Calculated properties

According to HSE06, ZrOSCl6 in P-1 has a calculated band-gap energy of 4.54 eV.
When TlInSe2 (I4/mcm) is measured, the band gap is 1.22 eV (single crystal, 300 K, indirect). At the r²SCAN+rVV10 level, TlInSe2 in C2/m shows a calculated band-gap energy of 0.30 eV.
At the HSE06 level, AlNa2BS4 in C2/c shows a calculated band-gap energy of 4.00 eV.
At the r²SCAN+rVV10 level, As2O3Te2Cl8 in I-4 shows a calculated band-gap energy of 2.86 eV.
Measurements on NbON (P21/c) find an optical gap of 2.1 eV (at an unstated temperature, on a film). At the r²SCAN+D4 level, beta-NbON shows a calculated band-gap energy of 1.99 eV.
According to r²SCAN+rVV10, AgK3Cl4 in R3m has a calculated band-gap energy of 3.19 eV.
As measured, CsLaZnTe3 (Cmcm) has a band gap of 2.12 eV (orthorhombic, approximate). At the DD-r²SCANH with spin-orbit coupling level, CsLaZnTe3 in Cmcm shows a calculated band-gap energy of 2.55 eV.
According to G0W0 with spin-orbit coupling, Rb2S2 in Immm has a calculated band-gap energy of 4.18 eV.
According to HSE06, SnPbI4 in P21/m has a calculated band-gap energy of 2.00 eV.
According to HSE06, ThLa2O4F2 in P-3m1 has a calculated band-gap energy of 6.04 eV.
In the lab, Pd2As (P-62m) shows a band gap of 0 eV (Fe2P type (C22), a metal, no gap). According to r2SCAN, Pd2As in P-62m has a calculated band-gap energy of 0.00 eV.
As measured, PtO2 (P-3m1) has a band gap of 1.3 eV (film, optical). According to HSE06, PtO2 in C2/m has a calculated band-gap energy of 2.54 eV.
At the r²SCAN+rVV10 level, HeAs2Se3 in Pmn21 shows a calculated band-gap energy of 1.83 eV.
Experiment gives TaO2 (P42/mnm) a band gap of 0.3 eV (film, spectroscopic ellipsometry). According to r2SCAN, rutile TaO2 has a calculated band-gap energy of 0.00 eV.
According to r²SCAN+rVV10, ScTe2O5Cl in P-1 has a calculated band-gap energy of 2.88 eV.
At the DD-RSH-CAM with spin-orbit coupling level, Na2IBr in R-3m shows a calculated band-gap energy of 5.63 eV.
According to PBEsol, CuPt2Li in Pmm2 has a calculated band-gap energy of 0.00 eV.
As measured, InTe (tetragonal TlSe-type, I4/mcm) has a band gap of 0.4 eV (77 K, scanning tunnelling spectroscopy). At the HSE06 level, InTe in R3m shows a calculated band-gap energy of 1.38 eV.
According to GW (G0W0@r²SCAN), Zr2CaSrO6 in Pmc21 has a calculated band-gap energy of 6.09 eV.
At the HSE06 level, Na2PtB2O6 in R-3 shows a calculated band-gap energy of 3.91 eV.
In experiments on NaSbS2 (C2/c), the optical gap is 1.73 eV (at room temperature, by diffuse reflectance, on a powder). According to HSE06, monoclinic NaSbS2 has a calculated band-gap energy of 1.38 eV.
At the HSE06 level, KAs2F7 in Fmm2 shows a calculated band-gap energy of 5.59 eV.
According to GW (G0W0@r²SCAN), KH in Fm-3m (start: r²SCAN) has a calculated band-gap energy of 6.32 eV.
According to r²SCAN+rVV10, AlAcI in P-3m1 has a calculated band-gap energy of 0.00 eV.